First-principles data

Within WC, CsCl-type AlFe is found to have a density of states within about 0.4 eV of the Fermi energy of 1.162 states/eV per atom, a spin polarization around the Fermi energy of -57.45 % and a largest atomic spin magnetic moment of 0.689 μB. In the lab, it shows an ordered moment of 0 μB (for Fe).
Co substituting for As in Sb2AsS2 (C2/m) (1 in 6) was studied in rVV10, where its density of states within about 0.4 eV of the Fermi energy equals 0.157 states/eV per atom.
Within DFT-LDA, hexagonal Al₂Fe₆B (P6̄2m, hexagonal) (remark: doubtful: it includes the strain energy of another functional's geometry) is found to have a formation energy per atom of -0.22 eV atom⁻¹.
The (100) surface of FeCoHfSi2 (I-4m2) (7.5 Å film) was studied in HISS, where its density of states within about 0.2 eV of the Fermi energy equals 0.351 states/eV per atom.